bertrandite Be4Si2O9H2 | LAK | V/N: 9.0 Å3/atom; vs experiment: volume 8.94 Å³/atom (diffraction)
wurtzite-stannite MgCu2SiS4 | revPBE | a-axis length: 7.658 Å | b-axis lattice constant: 6.522 Å | c lattice constant: 6.262 Å; vs experiment: a = 7.563, b = 6.448, c = 6.179 Å (293 K, diffraction, on the paper's own axes)
defect chalcopyrite In2HgTe4 | revPBE+D3 | formation energy from the elements: -0.21 eV atom⁻¹
Sr [Fm-3m] | LAK | incompressibility: 12 GPa; vs experiment: bulk modulus 11.7 GPa
CdEuGeSe4 [Ama2, No. 40] | RPBE | theoretical minimum vertical gap between the valence and conduction bands: 0.18 eV; vs experiment: band gap 2.25 eV
IrSn2 [Fm-3m] | AM05 | V/N: 21.2 Å3/atom; vs experiment: volume 21.22 Å³/atom (diffraction)
B2 AgLa | HSEsol | incompressibility: 57 GPa; vs experiment: bulk modulus 48.9 GPa (270 K, from measured elastic constants)
AgPdI3O9 [P-1, No. 2] | optB88-vdW | theoretical electronic band gap: 1.50 eV
pyrochlore silver antimonate | LDA | V/N: 13.2 Å3/atom; vs experiment: volume 13.44 Å³/atom (298 K, diffraction)
1T-zirconium disulfide | r²SCAN | V/N: 24.0 Å3/atom
ZrLa2S5 [Pnma, No. 62] | r2SCAN+rVV10 | cohesive energy: 6.06 eV atom⁻¹
Mn4Be3Si3O12S [P-43n, No. 218] | r2SCAN+rVV10 | incompressibility: 125 GPa; vs experiment: bulk modulus 111 GPa (helvite, single crystal, single-crystal compression)
BiCuOSe (bismuth copper oxyselenide) [P4/nmm, No. 129] | r2SCAN0 | elastic constant C33: 117 GPa | elastic constant C44: 30.9 GPa | elastic constant C66: 51.4 GPa
LiMgVO4 [Cmcm] | HSEsol | theoretical minimum vertical gap between the valence and conduction bands: 5.39 eV; vs experiment: band gap 3.43 eV (powder, UV-Vis diffuse reflectance)
PbFeO4B [Pnma, No. 62] | BEEF-vdW | shear modulus (isotropic average): 28.0 GPa | Young's modulus of a randomly oriented polycrystal: 70.7 GPa | isotropic transverse contraction ratio: 0.262 | elastic constant C11: 42.1 GPa | elastic constant C12: 22.9 GPa | elastic constant C13: 53.9 GPa
tephroite (manganese orthosilicate) | revTPSS | a-axis length: 10.524 Å | b-axis lattice constant: 6.258 Å | c lattice constant: 4.906 Å; vs experiment: a = 10.601 Å (polycrystal, X-ray diffraction, on the paper's own axes)
cubic iron germanide | r2SCAN+D3 | theoretical electronic band gap: 0.00 eV; vs experiment: band gap 0 eV (a metal, no gap)
CoGa3 [P42/mnm] | BLYP | site-resolved spin magnetic moment of Co: 0.00 Bohr magnetons
α-lithium iridate | vdW-DF2 | formation energy from the elements: -1.70 eV atom⁻¹
Cs2AgBiBr6 [Fm-3m] | PBEsol | theoretical electronic band gap: 1.10 eV; vs experiment: band gap 2.19 eV (double perovskite)
P2Se5 (phosphorus pentaselenide) [P2_1/c, No. 14], r2SCAN+rVV10 optimized structure | r2SCAN with spin-orbit coupling | theoretical electronic band gap: 1.35 eV
eta-Ni3Ti | PBE | a-axis length: 5.107 Å; vs experiment: a = 5.103, c = 8.272 Å (D0_24)
xenotime yttrium phosphate [I4_1/amd, No. 141] | revPBE+D3 | V/N: 12.0 Å3/atom; vs experiment: volume 11.90 Å³/atom (diffraction)
GaN (gallium nitride) | B3LYP | ion-clamped dielectric constant: 5.19; vs experiment: electronic permittivity 5.35 (wurtzite, high-frequency)
niobium iron antimonide half-Heusler | PBE+U | shear modulus (isotropic average): 82.2 GPa | Young's modulus of a randomly oriented polycrystal: 212 GPa | isotropic transverse contraction ratio: 0.290 | elastic constant C11: 316 GPa | elastic constant C12: 94.7 GPa | elastic constant C13: 94.7 GPa
ilmenite iron(II) titanate | r2SCANh | theoretical minimum vertical gap between the valence and conduction bands: 1.71 eV
K2EuSiSe5 [P21/c] | RPBE | a-axis length: 12.097 Å | b-axis lattice constant: 10.309 Å | c lattice constant: 9.265 Å | angle β between lattice vectors a and c: 91.21 degrees
1T-hafnium ditelluride [P-3m1, No. 164] | PBEsol | sound velocity, longitudinal: 2.59 km s⁻¹ | transverse sound velocity vt: 1.62 km s⁻¹ | ΘD: 169 K
paraelectric antimony sulfoiodide [Pnma, No. 62] | r2SCANh | theoretical minimum vertical gap between the valence and conduction bands: 2.55 eV; vs experiment: smallest direct gap 1.88 eV (paraelectric, along c, 298 K, E parallel to c, absorption edge)
C15 ZrMo2 [Fd-3m] | r2SCAN-L | V/N: 18.3 Å3/atom; vs experiment: volume 18.15 Å³/atom (diffraction)
spinel sodium tungstate | vdW-DF-cx | V/N: 13.8 Å3/atom; vs experiment: volume 13.59 Å³/atom (298 K, diffraction)
YAG (Y3Al5O12) [Ia-3d] | PBE | elastic constant C33: 300 GPa | elastic constant C44: 105 GPa | elastic constant C66: 105 GPa; vs experiment: C44 115 GPa (ultrasonic velocities)